Lattice constant a: theory against experiment

NaCuTe (P4/nmm)
- calculated, DFT-PBEsol: 4.324 Å
- calculated, DFT-PBE: 4.409 Å
- lab: 4.38 Å (diffraction)

SnN2 (Pa-3)
- calculated, hybrid DFT (HSE06): 5.06 Å
- calculated, DFT (r2SCAN): 5.087 Å
- lab: 5.068 Å

Na3Li(SO4)2·6H2O (R3c)
- calculated, DFT-PBEsol: 8.393 Å
- calculated, DFT-PBE: 8.544 Å
- calculated, DFT (LDA): 8.187 Å
- lab: 8.44 Å

LuPo (Fm-3m)
- calculated, DFT (r2SCAN): 6.209 Å
- calculated, DFT-PBEsol: 6.148 Å
- lab: 6.159 Å (NaCl type, 298 K)

CeH3O3 (P63/m)
- calculated, DFT-PBE: 6.577 Å
- lab: 6.489 Å (diffraction structure determination)
- lab: 6.5 Å (hexagonal)

Cs2RhF6 (P-3m1)
- calculated, DFT-PBEsol: 6.148 Å
- calculated, DFT (r2SCAN): 6.196 Å
- lab: 6.2 Å (trigonal, X-ray diffraction)
- lab: 6.19 Å (trigonal)

C14 Laves phase MgZn2
- calculated, DFT (r2SCAN): 5.148 Å
- calculated, DFT-PBEsol: 5.13 Å
- calculated, DFT-PBE: 5.238 Å
- lab: 5.2 Å (β'2, hexagonal, precipitate in Mg alloy)
- lab: 5.18 Å (hP12)
- lab: 5.22 Å (MgZn2 type (C14))

rock-salt ErSb (Fm-3m)
- calculated, DFT-PBE: 6.244 Å
- calculated, DFT-PBEsol: 6.13 Å
- lab: 6.11 Å (powder)
- lab: 6.106 Å (diffraction)
- lab: 6.117 Å (polycrystal, powder X-ray diffraction)

In2CuO4 (I4/mmm)
- calculated, DFT-PBEsol: 3.793 Å
- lab: 3.957 Å (diffraction)

Ni21B6Sb2 (Fm-3m)
- calculated, DFT-PBE: 10.57 Å
- lab: 10.585 Å (diffraction)
- lab: 10.598 Å (Cr23C6 type (tau))

LiBa4Ga5Se12 (P-421c)
- calculated, hybrid DFT (HSE06): 13.75 Å
- calculated, DFT (r2SCAN): 13.72 Å
- calculated, DFT-PBE: 13.85 Å
- lab: 13.591 Å (93 K, diffraction)

CaPd2P2 (I4/mmm)
- calculated, DFT-PBE: 4.18 Å
- calculated, DFT-PBEsol: 4.116 Å
- calculated, DFT (r2SCAN): 4.149 Å
- lab: 4.145 Å (ThCr2Si2 type, X-ray powder diffraction)
- lab: 4.138 Å (powder X-ray diffraction)
- lab: 4.147 Å (ThCr2Si2 type, X-ray powder diffraction)

Cd3P2 (Pn-3m)
- calculated, DFT-PBEsol: 6.131 Å
- calculated, DFT (r2SCAN): 6.196 Å
- lab: 6.06 Å (diffraction)

Tl2MgF4 (I4/mmm)
- calculated, DFT (r2SCAN): 4 Å
- lab: 4.007 Å (K2NiF4 type)

Cr3Si-type Nb3Al
- calculated, DFT-PBE: 5.194 Å
- calculated, hybrid DFT (HSE06): 5.16 Å
- calculated, PBE0: 5.157 Å
- lab: 5.187 Å (Cr3Si type, as cast)
- lab: 5.197 Å
- lab: 5.184 Å (Cr3Si type)
- lab: 5.186 Å (cubic)

Heusler LiAg2Sn
- calculated, DFT-PBEsol: 6.548 Å
- calculated, DFT (r2SCAN): 6.62 Å
- calculated, DFT-PBE: 6.684 Å
- lab: 6.592 Å (X-ray diffraction)